When PbZn2SeTe2 (Cm) is calculated with DFT-PBEsol (remark: without LO-TO splitting), the highest-frequency Γ mode without LO–TO splitting is 203 cm-1. We ran MACE-MPA-0 (machine-learned potential) on Ta2NbP3 (Pmc21) (remark: without LO-TO splitting) and found that its highest-frequency Γ mode without LO–TO splitting is 389 cm-1. When Ge2Si (Imm2) is calculated with DFT (LDA) (remark: without LO-TO splitting), the highest-frequency Γ mode without LO–TO splitting is 411 cm-1. When MnPtNi6 (Fm-3m) is calculated with PET-OMat-S (machine-learned potential) (remark: without LO-TO splitting), the highest-frequency Γ mode without LO–TO splitting is 282 cm-1. When LiSbBr4 (R-3m) is calculated with PET-MAD-S 1.6+D3(BJ) (machine-learned potential) (remark: without LO-TO splitting), the highest-frequency Γ mode without LO–TO splitting is 241 cm-1. When SnWO5 (Pmm2) is calculated with PET-OMat-S (machine-learned potential) (remark: doubtful: it relaxed to a cell whose proportions differ from the given one's by over 8%; without LO-TO splitting), the highest-frequency Γ mode without LO–TO splitting is 868 cm-1. We ran rigid-ion Morse (force field) on MgSiO3 (R32) (remark: without LO-TO splitting) and found that its highest-frequency Γ mode without LO–TO splitting is 914 cm-1. Experiment gives MgSiO3 (R-3) a highest zone-centre phonon of 802 cm⁻¹ (powder, 293 K, Raman spectroscopy). When Ta2O5 (Pmmn) ((001)-plane biaxial strain: +1.5%) is calculated with DFT-PBEsol (remark: without LO-TO splitting), the highest-frequency Γ mode without LO–TO splitting is 932 cm-1. When ordered ZnS0.75Se0.25 (P3m1) ((11-20)-plane biaxial strain: +0.5%) is calculated with DFT-PBEsol (remark: without LO-TO splitting), the highest-frequency Γ mode without LO–TO splitting is 331 cm-1. When AgCu2Al (Fm-3m) is calculated with EAM (force field) (remark: without LO-TO splitting), the highest-frequency Γ mode without LO–TO splitting is 226 cm-1. We ran PET-OMAD-S (machine-learned potential) on RuNi (P4/mmm) ([001]–[100] shear strain: +4.5%) (remark: without LO-TO splitting) and found that its highest-frequency Γ mode without LO–TO splitting is 267 cm-1. We ran DFT (LDA) on NbP (P-6m2) ((10-10)-plane biaxial strain: -2.25%) (remark: without LO-TO splitting) and found that its highest-frequency Γ mode without LO–TO splitting is 398 cm-1. Measurements on unstrained NbP (non-centrosymmetric body-centred tetragonal (NbAs type), I41md) find a highest zone-centre phonon of 389.2 cm⁻¹ (single crystal, 300 K, polarized micro-Raman). When Sc2InGaO6 (P-3m1) ((0001)-plane biaxial strain: -1%) is calculated with DFT-PBEsol (remark: without LO-TO splitting), the highest-frequency Γ mode without LO–TO splitting is 689 cm-1. When SnReS4 (Imma) is calculated with MACE-MPA-0 (machine-learned potential) (remark: without LO-TO splitting), the highest-frequency Γ mode without LO–TO splitting is 314 cm-1. We ran GFN1-xTB (tight binding) on GeSi2N4 (Imma) ((001)-plane biaxial strain: -0.8%) (remark: without LO-TO splitting) and found that its highest-frequency Γ mode without LO–TO splitting is 751 cm-1. When ordered GaP0.5Sb0.5 (P-4m2) (at the lattice parameters of In2PSb) is calculated with DFT (LDA) (remark: without LO-TO splitting), the highest-frequency Γ mode without LO–TO splitting is 248 cm-1. When Y2HfTiO7 (Cm) is calculated with MACE-MPA-0 (machine-learned potential) (remark: without LO-TO splitting), the highest-frequency Γ mode without LO–TO splitting is 778 cm-1. When cubic CsPbF3 (Pm-3m) is calculated with DFT-PBE (remark: without LO-TO splitting), the highest-frequency Γ mode without LO–TO splitting is 155 cm-1. We ran DFT-PBE on HfAl (P-6m2) (remark: without LO-TO splitting) and found that its highest-frequency Γ mode without LO–TO splitting is 291 cm-1. When a freestanding sheet of NbS2 is calculated with PET-MAD-S 1.6 (machine-learned potential) (remark: without LO-TO splitting), the highest-frequency Γ mode without LO–TO splitting is 409 cm-1. When LiIn2Sn (Fm-3m) is calculated with DFT-r2SCAN (remark: without LO-TO splitting), the highest-frequency Γ mode without LO–TO splitting is 150 cm-1. When InSbSe3 (R3m) is calculated with PET-OMAD-S (machine-learned potential) (remark: without LO-TO splitting), the highest-frequency Γ mode without LO–TO splitting is 193 cm-1. When ThRh2 (P63/mmc) (at 4.5 GPa) is calculated with PET-OMat-S (machine-learned potential) (remark: without LO-TO splitting), the highest-frequency Γ mode without LO–TO splitting is 159 cm-1. We ran MACE-MPA-0 (machine-learned potential) on BaSrSb4O12 (P2/m) (remark: without LO-TO splitting) and found that its highest-frequency Γ mode without LO–TO splitting is 664 cm-1. When Al3PAs2 (P3m1) is calculated with GFN1-xTB (tight binding) (remark: without LO-TO splitting), the highest-frequency Γ mode without LO–TO splitting is 425 cm-1. When Pb5ZnS5Se (P2) is calculated with PET-OMAD-S (machine-learned potential) (remark: without LO-TO splitting), the highest-frequency Γ mode without LO–TO splitting is 255 cm-1. We ran PET-OMat-S (machine-learned potential) on AgCuAl (I4mm) (remark: without LO-TO splitting) and found that its highest-frequency Γ mode without LO–TO splitting is 241 cm-1. We ran DFT-PBEsol on hcp Cu (remark: without LO-TO splitting) and found that its highest-frequency Γ mode without LO–TO splitting is 261 cm-1. When xenotime YPO4 ([100]–[001] shear strain: +2.25%) is calculated with PET-MAD-S 1.6 (machine-learned potential) (remark: without LO-TO splitting), the highest-frequency Γ mode without LO–TO splitting is 1018 cm-1. Experiment gives unstrained YPO4 (I41/amd) a highest zone-centre phonon of 1056 cm⁻¹ (295 K, micro-Raman). We ran DFT-r2SCAN on antifluorite Li2Se (remark: without LO-TO splitting) and found that its highest-frequency Γ mode without LO–TO splitting is 348 cm-1. When ZnAl2 (P-3m1) is calculated with DFT-r2SCAN (remark: doubtful: the k-mesh, or the interpolation on it, may be too coarse; without LO-TO splitting), the highest-frequency Γ mode without LO–TO splitting is 288 cm-1. When CaCu2P2 (I4/mmm) (at the lattice parameters of CaPd2P2) is calculated with PET-OMat-S (machine-learned potential) (remark: without LO-TO splitting), the highest-frequency Γ mode without LO–TO splitting is 337 cm-1.